DFT-PBEsol run on TiMo2Si6 (C222, no. 21) finished: formation energy per atom = -0.6 eV atom⁻¹
HSE06@PBE run on NaCl-type strontium monoxide, (001) face, 12.8 Å film finished: theoretical minimum vertical band gap = 3.837 eV; vs experimental value: bulk SrO (NaCl type, Fm-3m): smallest direct gap = 5.79 eV (single crystal, 2 K, direct gap at X point)
DFT-PBE run on PtNi2 (P2_1/m, no. 11), (010) face, 6.7 Å film finished: N(E) within ~0.2 eV of EF = 1.679 states/eV per atom, DOS spin polarization near EF = -72.79 %, largest atomic spin magnetic moment = 0.901 μ_B
DFT-PBEsol run on Cd2ZnSe2Te (Cm, no. 8), neutral vacancy on the Cd sublattice (site 4 of 4), 36-atom cell (remark: doubtful) finished: total spin magnetic moment of the cell = 0.273 μ_B, largest atomic spin magnetic moment = 0.036 μ_B
DFT-PBEsol run on BaSrNiAsO6 (F-43m, no. 216), neutral vacancy on the Ba sublattice, 40-atom cell (remark: doubtful) finished: N(E) within ~0.4 eV of EF = 0.579 states/eV per atom
DFT-PBEsol run on ferroelectric lithium metaniobate (R3c, no. 161) finished: K0 = 116 GPa; vs experimental value: bulk modulus = 115.4 GPa (single crystal, 298 K, constant E, Reuss value from measured single-crystal elastic constants)
SevenNet-l3i5+D3(BJ) (machine-learned potential) run on wurtzite indium mononitride (P6_3mc, no. 186) finished: V/N = 16 A^3/atom; vs experimental value: volume = 15.39 Å³/atom (diffraction)
DFT-PBEsol run on wurtzite cadmium(II) sulfide, (10-10) face, 14.3 Å film finished: surface energy = 0.4 J/m2
DFT-PBEsol run on Ti3Nb (I4/mmm, no. 139), (100) face, 5.9 Å film finished: surface energy = 1.9 J/m2
PBE+D3(BJ) run on TiSnF8 (Cmmm, no. 65), two-dimensional (2D) nanosheet, 2 layers finished: average nearest-neighbor distance = 1.890 Å, thickness between the outermost atoms = 7.907 Å, average spacing between adjacent layers = 4.127 Å
DFT-PBE run on TiTa2Al9 (C2/m, no. 12) finished: N(E) within ~0.4 eV of EF = 0.260 states/eV per atom
DFT-PBEsol run on Pd5Au3 (I4/mmm, no. 139) finished: crystal density = 15.13 g/cc, average nearest-neighbor distance = 2.785 Å, a-axis length = 5.571 Å, unit cell dimension c = 7.943 Å, average distance from Au to its 12 nearest neighbors = 2.793 Å, average distance from Pd to its 12 nearest neighbors = 2.793 Å
rev-vdW-DF2 run on CrOCl (Pmmn), sheet, 2 layers finished: cleavage energy Ecl = 0.2 J/m2
DFT-r2SCAN run on Al2SbP (Cm, no. 8) finished: theoretical E_gap = 1.4 eV
GFN1-xTB (tight binding) run on TaMo3S8 (P-6m2, no. 187), Cl on the S site (site 1 of 4), 1 in 24 finished: N(E) within ~0.4 eV of EF = 0.174 states/eV per atom
DFT-r2SCAN run on CuAg3 (Pm-3m, no. 221) finished: theoretical E_gap = 0.0 eV